Computed values

Al₃InZn₂O₈ [R-3m], at 8 GPa | HSE06 | calculated direct band gap 4.967 eV
Al₃Sb₂Bi [I-4m2] | HSE06@PBE | calculated direct band gap 1.221 eV
TiSrO₃ [Amm2], +1.5% uniaxial strain along [001] | PBE | calculated direct band gap 2.652 eV; vs observed: unstrained TiSrO3 (cubic perovskite, Pm-3m): smallest direct gap 3.75 eV (Γ-Γ)
SbBN2 [P-3m1] | PBE | calculated direct band gap 2.174 eV
MgBa₂Te₃ [P-6] | PBEsol | calculated direct band gap 1.352 eV
YSrNa₃Se₄ [P-43m] | HSE06@PBE | calculated direct band gap 3.394 eV
orthorhombic LuLaO₃, on the lattice of LaInO3 | PBE | calculated direct band gap 4.574 eV; vs observed: LuLaO3 (Pnma): optical gap 5.6 eV (at an unstated temperature, on a single crystal)
HfGeO₄ [Cmmm], +2% biaxial strain in the (001) plane | HSE06@PBE | calculated direct band gap 3.472 eV
Ge₂Sb₂Te₅ [Cm], +3% uniaxial strain along [001] | LDA (remark: doubtful: the gap is so narrow that the bands may be crossed or inverted) | calculated direct band gap 0.167 eV; vs observed: unstrained Ge2Sb2Te5 (alloy, P-3m1): optical gap 0.57 eV (optical measurement)
ZrTi3O8 [P-4m2], -3.6% biaxial strain in the (110) plane, other dimensions held | rev-vdW-DF2 | calculated direct band gap 2.200 eV
wurtzite CdS, +2.4% uniaxial strain along [0001], other dimensions held | HSE06@PBE | calculated direct band gap 2.021 eV; vs observed: unstrained CdS (wurtzite, P63mc): band gap 2.5 eV (bulk)
zinc-blende GaAs, +1% biaxial strain in the (110) plane | PW91 | calculated direct band gap 0.248 eV; vs observed: unstrained GaAs (cubic, F-43m): band gap 1.42 eV (direct)
TiHfS₄, atomically thin sheet | optB86b-vdW | calculated direct band gap 0.458 eV
Lu₂CH₂ [I-4m2] | HSE06 | calculated direct band gap 2.137 eV
SnO₂ [P4₂/nmc] | LDA | calculated direct band gap 0.708 eV; vs observed: SnO2 (P42/mnm): band gap 3.6 eV (n-type)
HfCdZnGeO₆ [R3], +2.25% biaxial strain in the (0001) plane, other dimensions held | HSE06 | calculated direct band gap 3.667 eV
InScN₂ [R-3m], +3% biaxial strain in the (10-10) plane | LDA | calculated direct band gap 2.041 eV
InGaN2 [Cm] | GW (G0W0@PBEsol) | calculated direct band gap 1.102 eV; vs observed: In0.5Ga0.5N (alloy, wurtzite, P63mc): band gap 1.75 eV (film, 295 K, optical absorption)
PtLi₈O₆ [R-3] | LDA | calculated direct band gap 2.169 eV
hexagonal Na₃Sb [P6₃/mmc], -0.8% biaxial strain in the (0001) plane | PBEsol | calculated direct band gap 0.441 eV; vs observed: Na3Sb (hexagonal, Na3As type, P63/mmc): band gap 1.1 eV (n-type)
alpha-NaOH, -4.5% uniaxial strain along [010], other dimensions held | HSE06@PBE | calculated direct band gap 4.748 eV
GeSi₅ [Pmma], -1.6% uniaxial strain along [010] | PBEsol | calculated direct band gap 0.379 eV
SnRbCsF₆ [P3m1], +2% biaxial strain in the (10-10) plane | GW (G0W0@PBE) | calculated direct band gap 9.277 eV
ZnO [F-43m] | HSE06+D3(BJ) | calculated direct band gap 2.361 eV; vs observed: band gap 3.27 eV (zinc blende)
Na₂S [P6₃/mmc] | LDA | calculated direct band gap 1.727 eV
SnZnMgSiO₆ [R3] | PBE | calculated direct band gap 2.701 eV
epsilon-InSe [P-6m2], -1.5% biaxial strain in the (0001) plane | PBE+D3(BJ) | calculated direct band gap 0.591 eV; vs observed: unstrained InSe (P-6m2): band gap 1.31 eV (4 K, near-band-edge photoluminescence peak)
α-SnCsI₃, -1% uniaxial strain along [001] | HSE06 | calculated direct band gap 0.787 eV
ZrSiC2 [P3m1] | PBE | calculated direct band gap 1.095 eV
Sc5AlN6 [C2/m], +2.25% uniaxial strain along [100], other dimensions held | PBEsol (remark: doubtful: the gap is so narrow that the bands may be crossed or inverted) | calculated direct band gap 0.595 eV
PbSb2Te4 [R-3m], +3% biaxial strain in the (0001) plane | PBEsol0 | calculated direct band gap 0.830 eV
W₂S₃Se [P3m1], at 4.5 GPa | LDA | calculated direct band gap 1.631 eV